Simulation summary

Formula, Symmetry, System, Theory, Result, experiment
cubic Ca-Zn compound CaZn, "Fd-3m, #227", -, r2SCAN, volume 24.3 Å^3/atom, -
ZnMnS2, P3m1, -, r2SCAN, volume 20.5 Å^3/atom, -
rhombohedral barium hafnium zirconium oxide Ba₂HfZrO₆, "R-3m, #166", -, r2SCAN, ρ 7.22 g/cc; decomposition energy (negative if stable) 0 meV atom⁻¹; crystal binding energy relative to isolated atoms 6.94 eV atom⁻¹, -
orthorhombic CsThCl₃F₂, "Pnma, #62", -, r2SCAN+rVV10, ρ 4.56 g/cc; decomposition energy (negative if stable) 129 meV atom⁻¹; crystal binding energy relative to isolated atoms 4.94 eV atom⁻¹, -
orthorhombic strontium zinc arsenide Sr₂ZnAs₂, "Cmc2₁, #36", -, HSE06, formation energy -1.08 eV atom⁻¹, -
hexagonal Sc-Ir-Ga compound ScIrGa, "P-62m, #189", -, r2SCAN, ρ 10.01 g/cc; decomposition energy (negative if stable) 20 meV atom⁻¹; crystal binding energy relative to isolated atoms 5.58 eV atom⁻¹; DOS at the Fermi level 0.59 per eV per atom, -
rhombohedral cesium calcium magnesium fluoride Cs₄CaMg₃F₁₂, "R-3m, #166", -, HSE06, theoretical energy band gap 9.20 eV, -
LiCoNiGe, F-43m, -, r2SCAN, maximum magnetic moment on an individual atom 1.22 μB; saturation magnetisation μ_0M_s 0.00 T; Fermi-level spin polarization magnitude 0.0 %; energy gain of the FM state over the most stable alternative spin configuration -96 meV per magnetic atom, -
K2CuVSe4, Fddd, -, PBE, ρ 3.66 g/cc; decomposition energy (negative if stable) 12 meV atom⁻¹; crystal binding energy relative to isolated atoms 3.54 eV atom⁻¹, -
cubic La-Mg-Al compound La₂MgAl, "Fm-3m, #225", -, r2SCAN, ρ 4.67 g/cc; decomposition energy (negative if stable) 24 meV atom⁻¹; crystal binding energy relative to isolated atoms 3.56 eV atom⁻¹; DOS at the Fermi level 0.74 per eV per atom, -
orthorhombic Co₂(AsO₄)(OH), "Pnnm, #58", -, r2SCAN+U, maximum magnetic moment on an individual atom 2.62 μB; saturation magnetisation μ_0M_s 0.00 T; energy gain of the FM state over the most stable alternative spin configuration -12 meV per magnetic atom, -
monoclinic mercury gold iodide HgAuI₃, "Cc, #9", no spin, r2SCAN+rVV10, bulk modulus B_0 12 GPa, -
Zr3Cr4Ge4, I4/mmm, -, r2SCAN, maximum magnetic moment on an individual atom 2.92 μB; saturation magnetisation μ_0M_s 0.00 T; Fermi-level spin polarization magnitude 0.0 %; energy gain of the FM state over the most stable alternative spin configuration -339.4 meV per magnetic atom, -
hexagonal indium aluminum oxide InAlO₃, "P6₃/mmc, #194", -, PBE, magnetic moment 0.00 μB/atom, -
tetragonal barium tin antimonide BaSnSb₂, "I-42d, #122", -, PBE, theoretical energy band gap 0.00 eV, -
orthorhombic RaCuScSe₂S, "Cmcm, #63", -, HSE06, volume 23.9 Å^3/atom, -
orthorhombic La-Ni-Ga compound LaNiGa₂, "Cmcm, #63", -, r2SCAN+rVV10, shear modulus of elasticity 35 GPa; Young's modulus 93 GPa, -
triclinic Hg₆Si₃Te₁₁, "P1, #1", no spin, r2SCAN, ρ 6.38 g/cc; crystal binding energy relative to isolated atoms 2.20 eV atom⁻¹, -
tetragonal manganese iron silicide Mn₅FeSi₂, "P-4m2, #115", -, r2SCAN, magnetic moment 0.18 μB/atom, -
monoclinic PdICl, "Pc, #7", -, r2SCAN+rVV10, volume 26.9 Å^3/atom, -
tetragonal Rb₂SnI₆, -, -, r2SCAN, formation energy -1.02 eV atom⁻¹, -
tetragonal BaMoO₄, -, -, r2SCAN+U, volume 16.8 Å^3/atom, "volume 16.67 Å³/atom (298 K, diffraction)"
tetragonal lithium manganese arsenide LiMnAs, "P4/nmm, #129", -, r2SCAN, theoretical direct gap E_g^dir 1.27 eV, -
trigonal Na₃Gd₃Se₂S₄, "P-3m1, #164", -, PBE, magnetic moment 0.00 μB/atom, -